Computed values

LDA predicts that ZrSSe [P3̄m1, no. 164] has a computed bandgap energy of 0.19 eV. In experiments on ZrSSe (P-3m1), the band gap is 1.46 eV (single crystal, n-type, approximate). WC predicts that intermetallic AgCuCoSn [F4̄3m, no. 216] (2.5 GPa) has a computed bandgap energy of 0.00 eV. rev-vdW-DF2 gives tetragonal barium tetrafluorostannate (-1.6% equibiaxial strain in (001)) a computed bandgap energy of 3.52 eV. r²SCAN+rVV10 gives Zr₃Si₃N₈ [R3̄m, no. 166] (+1.5% strain applied along the [112̄0] axis) a computed bandgap energy of 1.36 eV. PBE gives intermetallic TiCoCu₂ [Pmmm, no. 47] (+1.5% strain applied along the [100] axis) a computed bandgap energy of 0.00 eV. HSE06@PBE gives rhombohedral potassium hexafluoroarsenate [R3̄, no. 148] (+1.5% strain applied along the [112̄0] axis) a computed bandgap energy of 7.26 eV. GW (G0W0 from PBE) predicts that moissanite-6H (silicon carbide) (+0.5% equibiaxial strain in (0001)) has a computed bandgap energy of 2.83 eV. In experiments on unstrained SiC (6H, P63mc), the band gap is 3.02 eV (298 K). HSE06 predicts that an atomically thin sheet of Sn₂SSe₃ has a computed bandgap energy of 1.52 eV. PBEsol gives ilmenite-type manganese metagermanate [R3̄, no. 148] (+1% strain applied along the [0001] axis) (remark: doubtful) a computed bandgap energy of 0.99 eV. LAK predicts that CsRbPt3S4 [Fmm2] has a computed bandgap energy of 1.84 eV. PBE0@PBE predicts that Ge₄Se₃S [Pm, no. 6] has a computed bandgap energy of 1.94 eV. In the lab, GeS0.25Se0.75 (alloy, Pnma) shows a band gap of 1.27 eV (nanostructure, diffuse reflectance). PBEsol+U gives magnesium hafnate [P4mm, no. 99] a computed bandgap energy of 2.11 eV. PBE+D3(BJ) gives the lanthanum yttrium telluride LaYTe₆ [Amm2, no. 38] (+1.6% equibiaxial strain in (001)) a computed bandgap energy of 0.00 eV. rev-vdW-DF2 gives gallium nitride [P6̄m2, no. 187] a computed bandgap energy of 1.26 eV. As measured, GaN (cubic) has a band gap of 3.28 eV (direct, extrapolated to 0 K). r²SCAN gives Ba2SnTiO6 [P4/mmm] (on the lattice of Pb2SnTiO6) a computed bandgap energy of 2.33 eV. PBE0@PBE predicts that the lithium silver oxide LiAg₇O₄ [C2/m, no. 12] (-1.5% equibiaxial strain in (100)) has a computed bandgap energy of 2.18 eV. r²SCAN gives In2GaAlP4 [Cm] a computed bandgap energy of 1.67 eV. In the lab, Al0.25Ga0.25In0.5P (alloy, F-43m) shows a band gap of 2.25 eV (disordered alloy, at direct-indirect crossover composition). rev-vdW-DF2 predicts that MnCl2 [C2/m] (+3% shear strain between [010] and [100]) has a computed bandgap energy of 1.67 eV. LDA gives B₄P₂AsSb [Pmm2, no. 25] (uniaxial ε_[001] = +2%, ε_⊥ = 0) a computed bandgap energy of 0.56 eV. PBE0 gives the yttrium copper telluride YCuTe₂ [P3m1, no. 156] a computed bandgap energy of 1.73 eV. In the lab, YCuTe2 (low-temperature trigonal, P-3m1) shows a band gap of 0.6 eV (ceramic). PBEsol gives Al₆P₅N [P31m, no. 157] (+2.4% biaxial strain in (0001), no Poisson relaxation) a computed bandgap energy of 1.38 eV. r²SCAN+rVV10 predicts that titanium monosilicide [Cmmm, no. 65] (-2% strain applied along the [001] axis) has a computed bandgap energy of 0.00 eV. Experiment gives unstrained TiSi (Pnma) a band gap of 0 eV (metallic, no gap). r²SCAN predicts that the hafnium titanium nitride Hf₃Ti₂N₅ [C2/m, no. 12] (+1.5% biaxial strain in (100), no Poisson relaxation) has a computed bandgap energy of 0.00 eV. r²SCAN gives intermetallic Ni₅AgIn₆ [Pmmm, no. 47] (+3% shear deformation between [100] and [010]) a computed bandgap energy of 0.00 eV.